Formula, Symmetry, System, Theory, Result, experiment
Pd₂PtCo₃O₆, C2/m, -, GGA-PBEsol, a-axis length 11.88 Å; cell length b 2.808 Å; length of lattice vector c 8.777 Å; mass density 9.341 g/cm³; mean distance to the closest neighbouring atom 1.909 Å; lattice parameter β (conventional cell) 124.3 degrees, -
Pd₃B, Pnma, -, GGA-PBEsol, a-axis length 5.456 Å; cell length b 7.541 Å; length of lattice vector c 4.827 Å; mass density 11.04 g/cm³; mean distance to the closest neighbouring atom 2.149 Å; shortest nearest-neighbor distance 2.141 Å, "a = 5.46, b = 7.56, c = 4.842 Å (diffraction, on the paper's own axes), density 10.925 g/cm³ (X-ray)"
α-Cs₃Sb₂Cl₉, P321, "Bi substitutional on Sb, 1 of 4 replaced", GGA-PBEsol, a-axis length 7.546 Å; length of lattice vector c 9.262 Å; average nearest-neighbor distance at the 6-coordinate dopant site 2.695 Å; ΔV_atom/V_atom 1.010 %, -
PtZn₂, Fm3̄m, -, r²SCAN, a-axis length 5.906 Å, -
ZrCuSi₂, P4/nmm, "As substitutional on Si (4-fold site), 1 of 16 replaced", GGA-PBEsol, a-axis length 3.674 Å; length of lattice vector c 9.000 Å; average nearest-neighbor distance at the 4-coordinate dopant site 2.461 Å; ΔV_atom/V_atom 0.359 %, -
B2 ScRu, -, -, GGA-PBE, a-axis length 3.209 Å; mass density 7.335 g/cm³; mean distance to the closest neighbouring atom 2.779 Å; shortest nearest-neighbor distance 2.779 Å, "a = 3.203 Å (CsCl type), density 7.4 g/cm³ (B2)"
CdMgSSe, Pmm2, -, GGA-PBE, a-axis length 4.210 Å; cell length b 4.228 Å; length of lattice vector c 5.919 Å; mass density 3.905 g/cm³; mean distance to the closest neighbouring atom 2.534 Å; average distance from Mg to its 4 nearest neighbors 2.533 Å, -
Ge₄STe₃, Pm, -, GGA-PBEsol, a-axis length 4.208 Å; cell length b 4.061 Å; length of lattice vector c 11.66 Å; lattice parameter β (conventional cell) 92.27 degrees, -